Calculated properties

r2SCAN+D3(BJ) run on 3R-MoS₂ in R3m finished: lowest optical phonon at the zone centre (negative if imaginary) = 289.3 cm⁻¹, mean lattice thermal conductivity at 300 K = 67.61 W/(m K), lattice thermal conductivity across the c axis at 300 K = 99.55 W/(m K), mean lattice thermal conductivity at 300 K with a single isotope of each element = 80.51 W/(m K) [observed: MoS2 (P63/mmc): thermal conductivity = 52 W/(m K) (298 K, few-layer), thermal conductivity = 52 W/(m K) (in the basal plane, 298 K, few-layer, laser-power-dependent Raman)]
optPBE-vdW run on Ga₂In₃As₄Sb in R3m, at 3 GPa finished: volume = 27.4 Å³ per atom
DFT-HSE06 run on Rb₂ICl in Amm2 finished: mean distance from Cl to its 6 nearest neighbours = 3.444 Å
HSE12s run on MgZn2Se2Te in P3m1 finished: calculated smallest direct gap = 1.517 eV
PET-OMat-S+D3(BJ) (machine-learned potential) run on α-Bi₂SeO₅, (100) biaxial strain, ε = +0.8% finished: volume = 16.2 Å³ per atom [observed: unstrained Bi2SeO5 (Aem2): volume = 15.91 Å³/atom (293 K, diffraction)]
DFT-r2SCAN run on HgZn4S5 in I-4, +1.6% biaxial strain in the (001) plane, other dimensions held finished: mean distance to the nearest neighbour = 2.382 Å, shortest distance from Zn to its first shell of neighbours = 2.359 Å, longest distance from Zn to its first shell of neighbours = 2.373 Å
DFT-r2SCAN run on NbSc₂B₆ in P6/mmm finished: lattice constant a = 5.397 Å, lattice constant c = 3.441 Å, density = 4.737 g/cm³, mean distance to the nearest neighbour = 2.020 Å
SevenNet-l3i5 (machine-learned potential) run on Ti₄S₅O in C2 finished: bulk modulus = 76 GPa
HISS run on ZnAgNaSiTe₄ in I-4 finished: volume = 31.3 Å³ per atom
DFT-r2SCAN run on Cd₃Ni₂ in P-3m1 finished: volume = 17.2 Å³ per atom
DFT-r2SCAN run on Ba₃SiS₅ in I4/mcm finished: energy of formation = -2.03 eV per atom
revTPSS run on Zn₆S₃Te₂Se in C2 (remark: doubtful: it includes the strain energy of another functional's geometry) finished: energy of formation = -0.55 eV per atom
DFT-PBEsol run on SrCO₃ in R3m (remark: without LO-TO splitting) finished: top optical phonon = 1426 cm⁻¹ [observed: SrCO3 (Pnma): highest zone-centre phonon = 1546 cm⁻¹ (298 K, Raman spectroscopy)]
N12 run on Y₂SrP in R-3m finished: volume = 32.2 Å³ per atom
DFT-PBEsol run on Ga4AlP5 in I-4m2 (remark: doubtful) finished: mean electron mass = 0.34 electron masses
DFT-r2SCAN run on Sn₂Lu₂O₇ in Fd-3m finished: lowest optical phonon at the zone centre (negative if imaginary) = 52.40 cm⁻¹, mean electronic relative permittivity = 4.061, long-wavelength refractive index (mean over directions) = 2.015, birefringence (extraordinary less ordinary index) = 0.000
AM05 run on BSi₂P in I-42d finished: lowest optical phonon at the zone centre (negative if imaginary) = 196.3 cm⁻¹
DFT-PBEsol run on Au₃PtCa₂ in R-3m, in the Ca₂PtNi₃ lattice finished: resistivity from phonons at 300 K (in the basal plane) = 13.61 μΩ cm, resistivity from phonons at 300 K (along c) = 18.95 μΩ cm, electron-phonon coupling constant λ = 0.276, electrons' mean free path at 300 K = 9.140 nm
r2SCANh run on ScInN2 in R3m finished: calculated band gap = 2.21 eV
DFT-PBEsol run on BaCe2Se3 in P-3m1 finished: elastic constant C13 = 46.77 GPa, elastic constant C33 = 91.97 GPa, elastic constant C44 = 56.37 GPa, largest spin moment on one atom = 0.828 μB, Poisson's ratio (Hill average) = 0.259, longitudinal speed of sound in a polycrystal = 4.017 km/s
DFT-PBEsol run on Ca₄Cu₂SbAsBi₂ in Cm finished: density of states within about 0.2 eV of the Fermi level = 0.489 states/eV per atom
vdW-DF-C09 run on CdP₂ in Pna2₁ finished: calculated band gap = 1.41 eV [observed: CdP2 (P43212): band gap = 2.02 eV (single crystal, 293 K)]
DFT-r2SCAN run on Co2NiSn2 in R3m finished: density of states within about 0.2 eV of the Fermi level = 0.660 states/eV per atom
SevenNet-l3i5 (machine-learned potential) run on NiCuW₂ in Pmm2 finished: energy of formation = 0.21 eV per atom